Calculated properties

Calculations on YAg2GaS4 in I-4 with HSE12s yield a theoretical direct band gap of 3.025 eV, a directional harmonic mean hole mass ⟨1/mh*⟩⁻¹ of 1.960 m₀, a G_VRH of 13.32 GPa, a Hill-averaged Young's modulus of 37.00 GPa, a C11 of 64.50 GPa and a C12 of 47.66 GPa.
Calculations on Ca4SnN4 in P-1 with HSE06 hybrid DFT yield a theoretical direct band gap of 2.206 eV.
Calculations on Fr2HfF6 in P-3m1 with r2SCAN meta-GGA yield a theoretical direct band gap of 7.800 eV.
With r2SCAN meta-GGA, we obtain for MgPbSn2Te4 in P2/m (remark: doubtful: the gap is so narrow that the bands may be crossed or inverted) a theoretical direct band gap of 0.561 eV.
With GW (G0W0 from PBEsol), we obtain for PbMg4Te2Se3 in Cm a theoretical direct band gap of 2.965 eV.
With HSE06 hybrid DFT, we obtain for sodium hydride in R3m a theoretical direct band gap of 4.575 eV.
Calculations on TlCu3O2 in P2 (at 5 GPa) with mTASK yield a theoretical direct band gap of 0.181 eV.
Calculations on potassium dichloroiodate(I) in R-3m (lattice fixed to that of RbICl2) with HSE03 yield a theoretical direct band gap of 3.451 eV.
With HSE06 hybrid DFT, we obtain for MgZnO2 in Cmmm (ε_biax = -1.5% in the (001) plane) a theoretical direct band gap of 3.748 eV. Experiment gives MgZnO2 (alloy, P63mc) a band gap of 4.5 eV (film).
Calculations on BeZnTe2 in P-4m2 (+1.5% uniaxial strain along [001], other dimensions held) with DSH yield a theoretical direct band gap of 3.036 eV.
Calculations on Al3N2P in Imm2 (+1.6% biaxial strain in the (001) plane) with HSE06 hybrid DFT yield a theoretical direct band gap of 0.645 eV.
With HSE06 hybrid DFT, we obtain for Ca2HgI4 in R-3m a theoretical direct band gap of 4.063 eV.
With MGGAC, we obtain for Hg4S2SeTe in Cm a theoretical direct band gap of 0.174 eV.
Calculations on BeMg3Te4 in I-42m with B3LYP+SOC yield a theoretical direct band gap of 3.480 eV.
Calculations on tantala in Cmmm ([100]–[010] shear strain: +5.4%) with rev-vdW-DF2 yield a theoretical direct band gap of 3.103 eV. Experiment gives unstrained Ta2O5 (Amm2) a band gap of 4.0 eV (powder, diffuse reflectance).
With B1WC, we obtain for Sr2SCl2 in R-3m (lattice fixed to that of Sr2SBr2) a theoretical direct band gap of 5.228 eV.
Calculations on silver(I) nitrate in R3c with r2SCAN meta-GGA yield a theoretical direct band gap of 2.040 eV.
With GGA-PBEsol, we obtain for BeCdSSe in P3m1 a theoretical direct band gap of 1.006 eV.
Calculations on SiC in P42/mnm (+0.8% biaxial strain in the (001) plane) with GGA-PBEsol yield a theoretical direct band gap of 2.929 eV. Experiment gives unstrained SiC (cubic, F-43m) a smallest direct gap of 6.0 eV (300 K).
With N12-SX, we obtain for Rb2NaInCl4 in P2/m a theoretical direct band gap of 4.132 eV.
With GW (G0W0 from HSE06), we obtain for MgSc2GeO6 in R-3 a theoretical direct band gap of 7.841 eV.
With HSE06 hybrid DFT, we obtain for Ba3Sc2Cu2O5S2 in I4/mmm (-0.75% uniaxial strain along [001]) a theoretical direct band gap of 2.985 eV. Experimentally, unstrained Ba3Sc2Cu2O5S2 (I4/mmm) has a band gap of 3.24 eV (powder, diffuse reflectance).
With GW (G0W0 from r2SCAN), we obtain for MgZn3S2Se2 in R3m (+0.5% uniaxial strain along [0001]) a theoretical direct band gap of 2.901 eV.
With r2SCAN+D3(BJ)-ATM, we obtain for tilasite (CaMgAsO4F) (pressurized to 8 GPa) a theoretical direct band gap of 5.517 eV.
With DD-RSH-CAM, we obtain for Ba2SrB2O6 in R-3m a theoretical direct band gap of 6.967 eV.
Calculations on PtSeSO8 in Cm with rev-vdW-DF2 yield a theoretical direct band gap of 1.852 eV.
With WC, we obtain for Sc2AlN3 in C2/m (lattice fixed to that of Sc2GaN3) a theoretical direct band gap of 1.279 eV.
With GW (G0W0 from HSE06), we obtain for Li5CuO4 in C2/m a theoretical direct band gap of 4.594 eV.
Calculations on La2YScO6 in P-6m2 with HSE06 hybrid DFT yield a theoretical direct band gap of 2.990 eV.
With r2SCAN meta-GGA, we obtain for scandium(III) selenide in Pnma (ε_biax = +4.5% in the (001) plane) a theoretical direct band gap of 0.568 eV. Measurements on unstrained Sc2Se3 (Fddd) find a band gap of 2.13 eV.
With GGA-PBEsol, we obtain for Be3ZnSe4 in P-43m (pressurized to 2.5 GPa) a theoretical direct band gap of 2.499 eV.
Calculations on rhombohedral Bi2Te3 in R-3m (at 1.5 GPa) with HSE06+D3(BJ) yield a theoretical direct band gap of 0.691 eV. Experimentally, Bi2Te3 (R-3m) at ambient pressure has a smallest direct gap of 0.18 eV.